Simulation summary

At the GGA-PBE level, orthorhombic MgSn2O5 (space group Cmcm) (uniaxial strain ε = -1% along [010]) shows a calculated minimum direct band gap of 2.046 eV.
At the DFT-LDA level, chalcopyrite AgGaSe2 (space group I-42d) (remark: without LO-TO splitting) shows a highest-frequency Γ mode without LO–TO splitting of 248 cm^-1. In the lab, AgGaSe2 (I-42d) shows a highest zone-centre phonon of 252 cm⁻¹ (by infrared spectroscopy).
According to GGA-PBE, orthorhombic PdSn4 (space group Ccce) (-1.5% (100) biaxial strain) has an atomic volume of 24.5 Å³ per atom. As measured, unstrained PdSn4 (Ccce) has a volume of 23.55 Å³/atom (diffraction).
According to GGA-PBEsol, orthorhombic Ti2CdSi (space group Pmmm) has a D(E) averaged from about 0.4 eV below to about 0.4 eV above EF of 0.870 states/eV per atom.
According to DFT-LDA, TiTaMo4 (space group P2/m) (-1.5% biaxial strain in the (001) plane) has an atomic volume of 15.2 Å³ per atom.
According to revPBE, half-Heusler YNiBi (space group F-43m) (+3% biaxial strain in the (001) plane, other dimensions held) (remark: without LO-TO splitting) has a highest-frequency Γ mode without LO–TO splitting of 163 cm^-1.
At the GGA-PBE level, trigonal ordered Sc0.25Ga0.25Al0.5N (space group P3m1) shows a harmonic mean of the directional hole effective masses of 0.722 m₀, a GH of 81.10 GPa, a polycrystalline Young's modulus (Hill) of 209.7 GPa, an elastic constant C11 of 300.2 GPa and an elastic constant C12 of 108.4 GPa.
According to GGA-PBE, tetragonal MgCuPCl (space group I-4m2) has an atomic volume of 18.8 Å³ per atom.
According to GGA-PBE, Mo2N (space group P-31m) has a D(E) averaged from about 0.2 eV below to about 0.2 eV above EF of 0.620 states/eV per atom.
At the GLLB-SC level, orthorhombic CaSnO2Se (space group Amm2) (at a pressure of 10 GPa) shows a calculated minimum direct band gap of 2.041 eV.
According to LAK, orthorhombic TiNiGeSi (space group Pmn21) (remark: doubtful: it includes the strain energy of another functional's geometry) has a heat of formation of -0.26 eV atom⁻¹.
According to r²SCAN, tetragonal ordered Mg0.5Cd0.25Zn0.25Se (space group P4/mmm) (-1.5% (110) biaxial strain) (remark: doubtful) has a D(E) averaged from about 0.2 eV below to about 0.2 eV above EF of 0.061 states/eV per atom.
At the GGA-PBEsol level, orthorhombic W3GeSn5 (space group Fmm2) shows a D(E) averaged from about 0.2 eV below to about 0.2 eV above EF of 0.311 states/eV per atom.
At the GGA-PBE level, Au2NiAg (space group F-43m) (remark: doubtful) shows a D(E) averaged from about 0.2 eV below to about 0.2 eV above EF of 0.526 states/eV per atom.
According to r²SCAN, tetragonal niobium dioxide (NbO2) (space group I41/amd) has a D(E) averaged from about 0.2 eV below to about 0.2 eV above EF of 0.231 states/eV per atom.
According to GGA-PBE, a 2D form of Ta3S5Te (+4% equibiaxial in-plane strain) has an average nearest-neighbor distance of 2.495 angstrom, a vertical distance between the top and bottom atoms of 3.366 angstrom, a shortest Ta–neighbor distance in the first coordination shell of 2.385 angstrom and a longest Ta bond length in the first coordination shell of 2.686 angstrom.
According to optB88-vdW, hexagonal Co3Si (space group P63/mmc) (collinear AFM, moments changing sign from one (0001) plane to the next) has a net spin moment of 0.00 Bohr magnetons per atom.
According to DFT-LDA, monoclinic CeYCo4Si4 (space group C2/m) (+1% (001) biaxial strain) has a longest Si bond length in the first coordination shell of 2.524 angstrom and a lattice strain Δd/d0 of the (001) planes of -0.750 %.
According to Stillinger-Weber (force field), tetragonal ordered Cd0.5Hg0.5S (space group P-4m2) (uniaxial strain ε = -1% along [110]) has an E(ε) − E(0) of 0.534 meV/atom and a σ (uniaxial, tension positive) of -0.681 GPa.
According to SCAN, rhombohedral RbBiSe2 (space group R-3m) (remark: doubtful) has a harmonic mean of the directional hole effective masses of 0.817 m₀.
According to DFT-LDA, monoclinic TaVSe5 (space group Pm) (+2% (001) biaxial strain) (remark: doubtful: the gap is so narrow that the bands may be inverted) has an average electron effective mass of 1.73 m₀.
At the GGA-PBEsol level, a 2D form of magnesium iodide (MgI2) (uniaxially strained in-plane by -1.6%, normal to a shortest lattice vector) shows an ionization energy of 6.28 eV.
At the rev-vdW-DF2 level, Si7C (space group P3m1) (+1.6% uniaxial strain along [11-20], other dimensions held) shows a total density of states (TDOS) at EF of 0.058 states/eV per atom.
According to MACE-MPA-0 (machine-learned potential), rhombohedral ordered Ba0.5Ca0.5O (space group R-3m) (remark: without LO-TO splitting) has a highest-frequency Γ mode without LO–TO splitting of 510 cm^-1.